Calculations on LiAu2 (space group Fd-3m) with PBEsol yield an average DOS within approximately ±0.4 eV of the Fermi level of 0.264 states/eV per atom. Calculations on B2 CoFe with LDA yield a total magnetic moment per atom of 2.19 Bohr magnetons per atom. Experimentally, it has a saturation moment per atom of 2.42 μB (magnetization). Calculations on Ti2Ta2GeSi (space group P4mm) with r²SCAN yield a lattice parameter a of 3.616 Å, a lattice constant c of 7.277 Å, a crystal density of 9.745 g/cm³, an average nearest-neighbour interatomic distance of 2.613 Å and a mean nearest-neighbour (NN) distance of tantalum for a coordination number of 5 of 2.669 Å. Calculations on TaNbMo8 (space group P4/m) ((1,1) superlattice) with PBEsol yield a volume of 15.7 Å3/atom. Calculations on CoRuCuAl2 (space group P4mm) (1 + 1 superlattice) with HSE06 (remark: doubtful: it includes the strain energy of another functional's geometry) yield an E_form of -0.29 eV/atom. Calculations on LuScCu2Si2 (space group P-3m1) ((1,1) superlattice) with WC (remark: doubtful: it includes the strain energy of another functional's geometry) yield an E_form of -0.67 eV/atom. Calculations on CrFeSiGe (space group P4/nmm) (1 + 1 superlattice) with rSCAN yield an average DOS within approximately ±0.4 eV of the Fermi level of 0.732 states/eV per atom, a spin polarisation near the Fermi level of -75.95 % and a largest atomic spin magnetic moment of 2.019 μB. With HSE06, we obtain for CsKGa2Pb2 (space group P4mm) a computed VBM–CBM gap of 0.00 eV. Calculations on BaSrAg4Al2 (space group Amm2) ((1,1) superlattice) with WC yield a computed VBM–CBM gap of 0.00 eV. Calculations on NiSiGe (space group P4/mmm) (2 + 2 superlattice) with r²SCAN yield a computed VBM–CBM gap of 0.00 eV. With optB86b-vdW, we obtain for MgHfNbC (space group P2/c) ((2,2) superlattice) a computed VBM–CBM gap of 0.00 eV. With vdW-DF-cx, we obtain for HfBi2 (space group P4/nmm) an average DOS within approximately ±0.4 eV of the Fermi level of 0.396 states/eV per atom. Calculations on CsTlNiSe2 (space group Imm2) with r²SCAN (remark: doubtful) yield a hole eff. mass (directional harmonic avg.) of 1.656 m₀. With PBEsol, we obtain for GeSe2 (space group I-42d) a bulk elastic modulus of 19 GPa. With PET-MAD-S 1.6 (machine-learned potential), we obtain for PdPtAuZn (space group P4/mmm) ((1,1) superlattice) an E_form of -0.35 eV/atom. With HSE06+D3, we obtain for SiGeS4 (space group P-3m1) ((1,1) superlattice) a crystal density of 3.312 g/cm³, an average nearest-neighbour interatomic distance of 2.338 Å, a lattice parameter a of 3.323 Å, a lattice constant c of 12.00 Å, a mean nearest-neighbour (NN) distance of silicon for a coordination number of 6 of 2.310 Å and a mean nearest-neighbour (NN) distance of germanium for a coordination number of 6 of 2.367 Å.